First-principles data

According to HSEsol, tetragonal Sn₂AuPt₉ in P4/mmm, No. 123 ((001) plane strained biaxially by +1%) has a volume per atom of 15.7 Å³ per atom. According to PET-MAD-S 1.6 (machine-learned potential), tetragonal Hg₂ZrSb in I4̄m2, No. 119 ((001) plane strained biaxially by -1.6%) has a volume per atom of 21.8 Å³ per atom. At the GGA-PBEsol level, orthorhombic PbSiGe₂ in Pmm2, No. 25 shows a volume per atom of 26.1 Å³ per atom. According to optB88-vdW, tetragonal AuNb in P4/mmm, No. 123 ((001) plane strained biaxially by +2%) has a volume per atom of 17.9 Å³ per atom. According to PET-OMAD-S (machine-learned potential), laitakarite (Bi4Se3) in R-3m has a volume per atom of 29.6 Å³ per atom. Experiment gives it a volume of 30.08 Å³/atom (diffraction). At the r²SCAN level, trigonal Nb₆Ti₇Li₂O₃₀ in P3, No. 143 (under uniaxial strain of -4.5% in the [11̄00] direction) shows a volume per atom of 11.5 Å³ per atom. At the PET-MAD-S 1.6 (machine-learned potential) level, trigonal Ga₄NP₂As in P3m1, No. 156 (under 7.5 GPa) shows a volume per atom of 17.3 Å³ per atom. According to MS-PBEl, orthorhombic Ru₃Fe in Pmm2, No. 25 has a volume per atom of 12.7 Å³ per atom. According to GGA-PBEsol, orthorhombic ZnIn₂N in Cmcm, No. 63 has a volume per atom of 16.7 Å³ per atom. At the GGA-PBEsol level, tetragonal Ti₂CdSrN₄ in P4mm, No. 99 shows a volume per atom of 13.5 Å³ per atom. According to HISS, hexagonal In₅PdY₃ in P6̄2m, No. 189 (under uniaxial strain of -1.5% in the [11̄00] direction) has a volume per atom of 23.7 Å³ per atom. At the r2SCAN-L level, rock salt vanadium nitride (under 4 GPa) shows a volume per atom of 8.6 Å³ per atom. Measurements on VN (Fm-3m) at ambient pressure find a volume of 8.79 Å³/atom (diffraction). At the rev-vdW-DF2 level, rhombohedral LaF₂I in R3̄m, No. 166 shows a volume per atom of 22.3 Å³ per atom. According to r²SCAN, Sn2Pb2HgS5 in Cm has a volume per atom of 25.1 Å³ per atom. According to SevenNet-0 (machine-learned potential), orthorhombic nickel niobate (NiNb₂O₆) in Cmmm, No. 65 (remark: not the ground state) has a volume per atom of 11.9 Å³ per atom. In experiments on NiNb2O6 (Pbcn), the volume is 11.09 Å³/atom (diffraction). At the r²SCAN level, orthorhombic Sn₃Ti₂ in Fdd2, No. 43 shows a volume per atom of 21.4 Å³ per atom. According to HSE12s, monoclinic Ni₂Rh₃Mo₅ in Cm, No. 8 (under 10 GPa) has a volume per atom of 13.2 Å³ per atom. At the LDA level, cubic NiLiRb₂F₆ in Fm3̄m, No. 225 (without spin polarization) shows a volume per atom of 12.4 Å³ per atom. At the SevenNet-0 (machine-learned potential) level, PdIn2Br4Cl2 in I4/mmm (-1% uniaxial strain along [001]) shows a volume per atom of 29.6 Å³ per atom. According to r²SCAN, monoclinic TiSrN₂O₈ in C2/c, No. 15 ((100) plane strained biaxially by -2.4%) has a volume per atom of 11.2 Å³ per atom. At the GGA-PBEsol level, orthorhombic GaAlRe₂Si₂ in Pmma, No. 51 shows a volume per atom of 13.5 Å³ per atom. According to GGA-PBEsol, orthorhombic Ni₂Mn in Cmcm, No. 63 (remark: not the ground state) has a volume per atom of 10.4 Å³ per atom. According to GGA-PBEsol, tetragonal HgCd₂S₂Te in I4̄m2, No. 119 has a volume per atom of 28.0 Å³ per atom. At the PET-OMAD-S (machine-learned potential) level, monoclinic Au₃YAs₂ in C2/m, No. 12 shows a volume per atom of 19.7 Å³ per atom. At the r²SCAN level, SrPb2SnTe3S in Pm (+1% uniaxial strain along [100]) shows a volume per atom of 33.9 Å³ per atom. At the SevenNet-0 (machine-learned potential) level, trigonal V₅Ta₄ in P3̄m1, No. 164 shows a volume per atom of 15.7 Å³ per atom. According to PET-OMAD-S (machine-learned potential), Sr2GeO2Te2 in C2/m has a volume per atom of 22.5 Å³ per atom. According to r²SCAN, monoclinic Mg₆Te₅Se in C2/m, No. 12 (under uniaxial strain of -1.2% in the [010] direction) has a volume per atom of 25.1 Å³ per atom. At the PET-OMAD-S (machine-learned potential) level, rhombohedral antimony selenide (Sb₂Se₃) in R3̄c, No. 167 shows a volume per atom of 28.6 Å³ per atom. Measurements on Sb2Se3 (Pnma) find a volume of 26.92 Å³/atom (diffraction). At the r2SCAN-L level, hexagonal Al₃PdRh₂Zr₃ in P6̄2m, No. 189 shows a volume per atom of 17.4 Å³ per atom. According to GFN1-xTB (tight binding), trigonal SiGe in P3m1, No. 156 has a volume per atom of 23.1 Å³ per atom. At the PET-OMAD-S (machine-learned potential) level, monoclinic GaB₅N₃Sb₃ in Cm, No. 8 shows a volume per atom of 15.4 Å³ per atom.